Calculated properties

When perovskite KNiF3 (space group Pm-3m) is calculated with r2SCAN, the a is 3.994 Å, the density ρ is 4.035 g/cc, the mean nearest-neighbor separation is 2.162 Å, the shortest K–X distance (X in the first shell) is 2.824 Å and the largest K–ligand distance in the first coordination shell is 2.824 Å. Measurements on KNiF3 (Pm-3m) find a = 4.013 Å (perovskite, cubic or pseudocubic cell) and a density of 3.986 g/cm³ (cubic perovskite, 298 K, X-ray density). When WInO4 (space group Cmmm) (+2% uniaxial strain along [010]) is calculated with r2SCAN, the a is 6.788 Å, the lattice constant b is 7.147 Å, the lattice parameter c is 3.033 Å, the density ρ is 8.184 g/cc, the mean nearest-neighbor separation is 1.986 Å and the shortest W–X distance (X in the first shell) is 1.901 Å. When YNiCu (space group Pmma) is calculated with r2SCAN, the a is 4.023 Å, the lattice constant b is 3.702 Å, the lattice parameter c is 7.121 Å, the density ρ is 6.612 g/cc, the mean nearest-neighbor separation is 2.524 Å and the shortest Y–X distance (X in the first shell) is 2.904 Å. We ran PBEsol on Mn3GaVSe8 (space group R3m) (+1% biaxial strain in the (0001) plane) (remark: doubtful) and found that its a is 7.208 Å, its lattice parameter c is 16.83 Å, its density ρ is 6.035 g/cc, its mean nearest-neighbor separation is 2.396 Å, its shortest Mn–X distance (X in the first shell) is 2.387 Å and its largest Mn–ligand distance in the first coordination shell is 2.872 Å. We ran r2SCAN on Au4B (space group R-3m) (-1.6% biaxial strain in the (0001) plane) and found that its a is 5.972 Å, its density ρ is 16.43 g/cc, its mean nearest-neighbor separation is 2.350 Å, its shortest B–X distance (X in the first shell) is 2.212 Å, its largest B–ligand distance in the first coordination shell is 2.235 Å and its strain along the (0001) plane normal is 2.197 %. We ran r2SCAN+D3(BJ) on C6H2B2Cl2O4 (space group P-1) and found that its a is 4.372 Å, its lattice constant b is 6.744 Å, its lattice parameter c is 7.474 Å, its density ρ is 1.871 g/cc, its mean nearest-neighbor separation is 1.348 Å and its shortest B–X distance (X in the first shell) is 1.379 Å. In the lab, C6H2B2Cl2O4 (P-1) shows a = 4.411, b = 6.761, c = 7.515 Å (100 K, diffraction, on the paper's own axes). We ran r2SCAN on RhCo7 (space group P-6m2) and found that its a is 5.041 Å, its lattice parameter c is 4.060 Å, its density ρ is 9.580 g/cc, its mean nearest-neighbor separation is 2.479 Å, its shortest Rh–X distance (X in the first shell) is 2.520 Å and its largest Rh–ligand distance in the first coordination shell is 2.521 Å. When NbCo6Ti5 (space group Cmmm) (at 2 GPa) is calculated with r2SCAN, the a is 4.224 Å, the lattice constant b is 12.68 Å, the lattice parameter c is 5.997 Å, the density ρ is 7.089 g/cc, the mean nearest-neighbor separation is 2.568 Å and the shortest Co–X distance (X in the first shell) is 2.557 Å. When Mg2Sc2O5 (space group P63/mmc) (-4.5% uniaxial strain along [1-100]) is calculated with HSE06, the a is 3.267 Å, the lattice parameter c is 22.67 Å, the density ρ is 3.343 g/cc, the mean nearest-neighbor separation is 1.980 Å, the shortest Sc–X distance (X in the first shell) is 1.922 Å and the largest Sc–ligand distance in the first coordination shell is 2.205 Å. When In4Bi (space group P-3m1) is calculated with r2SCAN, the a is 3.477 Å, the lattice parameter c is 13.35 Å, the density ρ is 7.941 g/cc, the mean nearest-neighbor separation is 3.313 Å, the shortest Bi–X distance (X in the first shell) is 3.416 Å and the largest Bi–ligand distance in the first coordination shell is 3.477 Å. When Cu2HgGeS4 (space group Pmn21) (at 12 GPa) is calculated with HSE06, the a is 7.440 Å, the lattice constant b is 6.252 Å, the lattice parameter c is 6.122 Å, the density ρ is 6.163 g/cc and the mean nearest-neighbor separation is 2.215 Å. In the lab, Cu2HgGeS4 (Pmn21) shows a = 7.688, b = 6.556, c = 6.314 Å (X-ray powder diffraction, on the paper's own axes). In the lab, Cu2HgGeS4 (high-temperature orthorhombic, Pmn21) at ambient pressure shows a density of 5.5185 g/cm³ (calculated from X-ray cell). We ran r2SCAN on CoPtNi2Si5 (space group Imm2) and found that its a is 3.778 Å, its lattice constant b is 3.787 Å, its lattice parameter c is 16.71 Å, its density ρ is 7.107 g/cc, its mean nearest-neighbor separation is 2.298 Å and its shortest Pt–X distance (X in the first shell) is 2.484 Å.